Calculated properties

[r2SCAN+D3(BJ)] Sc2In4TeS7 (space group Pm): crystallographic density Dx = 4.173 g/cm^3, nearest-neighbor distance averaged over all atoms = 2.532 angstrom, unit-cell edge length a = 6.747 angstrom, b-axis length = 3.940 angstrom, unit cell dimension c = 13.73 angstrom, ∠(a, c) of the conventional cell = 100.9 degrees
[HSE06] Ba3La3YO9 (space group R3): crystallographic density Dx = 5.802 g/cm^3, nearest-neighbor distance averaged over all atoms = 2.377 angstrom, unit-cell edge length a = 6.266 angstrom, unit cell dimension c = 26.81 angstrom, average distance d_avg from Y to the 6 nearest atoms = 2.319 angstrom, average distance d_avg from La to the 6 nearest atoms = 2.437 angstrom
[HSE06] RbSe3 (space group P-1): crystallographic density Dx = 3.806 g/cm^3, nearest-neighbor distance averaged over all atoms = 2.636 angstrom, unit-cell edge length a = 4.864 angstrom, b-axis length = 10.25 angstrom, unit cell dimension c = 11.43 angstrom, average distance d_avg from Rb to the 11 nearest atoms = 3.830 angstrom
[r2SCAN] Hf2Nb2Ta3TiC8 (space group P1): crystallographic density Dx = 11.25 g/cm^3, nearest-neighbor distance averaged over all atoms = 2.224 angstrom, unit-cell edge length a = 5.504 angstrom, b-axis length = 6.354 angstrom, unit cell dimension c = 6.355 angstrom, average distance d_avg from Ti to the 6 nearest atoms = 2.220 angstrom
[r2SCAN] Ba3SrZn8Al2Sn6 (space group Fmm2): crystallographic density Dx = 6.123 g/cm^3, nearest-neighbor distance averaged over all atoms = 2.884 angstrom, unit-cell edge length a = 9.183 angstrom, b-axis length = 9.195 angstrom, unit cell dimension c = 22.98 angstrom, average distance d_avg from Ba to the 16 nearest atoms = 3.602 angstrom
[HSE06] Sr2BiSbO2Te3 (space group Cm): crystallographic density Dx = 6.062 g/cm^3, nearest-neighbor distance averaged over all atoms = 2.483 angstrom, unit-cell edge length a = 14.34 angstrom, b-axis length = 4.253 angstrom, unit cell dimension c = 9.737 angstrom, ∠(a, c) of the conventional cell = 121.9 degrees
[HSE06] Pb2Mg2As2O8ClF (space group C2): crystallographic density Dx = 5.633 g/cm^3, nearest-neighbor distance averaged over all atoms = 1.881 angstrom, unit-cell edge length a = 6.987 angstrom, b-axis length = 9.437 angstrom, unit cell dimension c = 7.878 angstrom, ∠(a, c) of the conventional cell = 115.5 degrees
[r2SCAN] VPt8 (space group I4/mmm): crystallographic density Dx = 19.87 g/cm^3, nearest-neighbor distance averaged over all atoms = 2.704 angstrom, unit-cell edge length a = 8.331 angstrom, unit cell dimension c = 3.881 angstrom, average distance d_avg from Pt to the 12 nearest atoms = 2.773 angstrom
[r2SCAN] Ba2Pd2Se3S (space group Pm): crystallographic density Dx = 5.604 g/cm^3, nearest-neighbor distance averaged over all atoms = 2.632 angstrom, unit-cell edge length a = 6.507 angstrom, b-axis length = 5.764 angstrom, unit cell dimension c = 6.577 angstrom, ∠(a, c) of the conventional cell = 114.7 degrees
[HSE06] PtGeSe (space group Pca21): crystallographic density Dx = 10.49 g/cm^3, nearest-neighbor distance averaged over all atoms = 2.461 angstrom, unit-cell edge length a = 6.023 angstrom, b-axis length = 6.076 angstrom, unit cell dimension c = 5.996 angstrom, average distance d_avg from Ge to the 4 nearest atoms = 2.467 angstrom; vs expt.: density 10.57 g/cm³ (X-ray density), a = 6.015, b = 6.072, c = 5.992 Å (diffraction, on the paper's own axes)
[PBEsol] Nd2Al2SiGe3 (space group P3m1): crystallographic density Dx = 5.827 g/cm^3, nearest-neighbor distance averaged over all atoms = 2.628 angstrom, unit-cell edge length a = 4.178 angstrom, unit cell dimension c = 11.09 angstrom, average distance d_avg from Si to the 3 nearest atoms = 2.459 angstrom, average distance d_avg from Ge to the 3 nearest atoms = 2.500 angstrom
[HSE06+D3] Sb2H8IBr (space group P4mm): crystallographic density Dx = 3.807 g/cm^3, nearest-neighbor distance averaged over all atoms = 1.861 angstrom, unit-cell edge length a = 6.429 angstrom, unit cell dimension c = 4.837 angstrom, average distance d_avg from Br to the 4 nearest atoms = 2.782 angstrom, average distance d_avg from I to the 4 nearest atoms = 2.729 angstrom
[r2SCAN] Zr3TiV8N4 (space group I4mm): crystallographic density Dx = 6.391 g/cm^3, nearest-neighbor distance averaged over all atoms = 2.186 angstrom, unit-cell edge length a = 4.485 angstrom, unit cell dimension c = 20.29 angstrom, average distance d_avg from Ti to the 5 nearest atoms = 2.225 angstrom, average distance d_avg from Zr to the 5 nearest atoms = 2.243 angstrom
[PBEsol] Ru6Co6CuNi3 (space group Fmm2): crystallographic density Dx = 10.69 g/cm^3, nearest-neighbor distance averaged over all atoms = 2.492 angstrom, unit-cell edge length a = 8.210 angstrom, b-axis length = 10.24 angstrom, unit cell dimension c = 8.868 angstrom, average distance d_avg from Cu to the 12 nearest atoms = 2.563 angstrom
[PBEsol] Li3Al2GaS6 (space group Cm): crystallographic density Dx = 2.678 g/cm^3, nearest-neighbor distance averaged over all atoms = 2.401 angstrom, unit-cell edge length a = 6.104 angstrom, b-axis length = 10.57 angstrom, unit cell dimension c = 6.795 angstrom, ∠(a, c) of the conventional cell = 107.6 degrees
[HSE06] RbK3Na2Li2Te4 (space group Fmm2): crystallographic density Dx = 3.195 g/cm^3, nearest-neighbor distance averaged over all atoms = 3.207 angstrom, unit-cell edge length a = 9.983 angstrom, b-axis length = 9.989 angstrom, unit cell dimension c = 16.12 angstrom, average distance d_avg from K to the 9 nearest atoms = 3.683 angstrom
[HSE06] KYSiSe2S2 (space group P21): crystallographic density Dx = 3.346 g/cm^3, nearest-neighbor distance averaged over all atoms = 2.423 angstrom, unit-cell edge length a = 6.540 angstrom, b-axis length = 6.766 angstrom, unit cell dimension c = 8.995 angstrom, ∠(a, c) of the conventional cell = 109.4 degrees
[PBEsol] Zn4SSe2Te (space group Amm2): crystallographic density Dx = 5.256 g/cm^3, nearest-neighbor distance averaged over all atoms = 2.404 angstrom, unit-cell edge length a = 4.016 angstrom, b-axis length = 8.032 angstrom, unit cell dimension c = 11.34 angstrom, average distance d_avg from Zn to the 4 nearest atoms = 2.461 angstrom
[r2SCAN+D3(BJ)] Ca2MnRe3O16 (space group Cm): crystallographic density Dx = 4.635 g/cm^3, nearest-neighbor distance averaged over all atoms = 1.745 angstrom, unit-cell edge length a = 14.76 angstrom, b-axis length = 6.253 angstrom, unit cell dimension c = 10.08 angstrom, ∠(a, c) of the conventional cell = 133.0 degrees
[PBEsol] Cs2K2ZnBiSb (space group R3m): crystallographic density Dx = 3.759 g/cm^3, nearest-neighbor distance averaged over all atoms = 3.157 angstrom, unit-cell edge length a = 6.286 angstrom, unit cell dimension c = 28.66 angstrom, mean nearest-neighbour distance of Sb = 2.482 angstrom, mean nearest-neighbour distance of Bi = 2.553 angstrom
[r2SCAN] Mg2MnCoNi4N2 (space group I4/mmm) (remark: not the ground state): crystallographic density Dx = 6.323 g/cm^3, nearest-neighbor distance averaged over all atoms = 2.062 angstrom, unit-cell edge length a = 5.424 angstrom, unit cell dimension c = 7.592 angstrom, average distance d_avg from Co to the 2 nearest atoms = 1.878 angstrom, average distance d_avg from Mn to the 2 nearest atoms = 1.918 angstrom
[PBEsol] Sc4MgCdS8 (space group F-43m): crystallographic density Dx = 3.172 g/cm^3, nearest-neighbor distance averaged over all atoms = 2.495 angstrom, unit-cell edge length a = 10.63 angstrom, average distance d_avg from Cd to the 4 nearest atoms = 2.491 angstrom, average distance d_avg from Mg to the 4 nearest atoms = 2.449 angstrom
[r2SCAN] cubic perovskite SrMnO3: crystallographic density Dx = 5.758 g/cm^3, nearest-neighbor distance averaged over all atoms = 2.058 angstrom, average distance d_avg from Mn to the 6 nearest atoms = 1.901 angstrom
[PBEsol] LaNdAl2O2Se4 (space group Cm): crystallographic density Dx = 6.216 g/cm^3, nearest-neighbor distance averaged over all atoms = 2.311 angstrom, unit-cell edge length a = 11.35 angstrom, b-axis length = 3.852 angstrom, unit cell dimension c = 8.369 angstrom, ∠(a, c) of the conventional cell = 90.80 degrees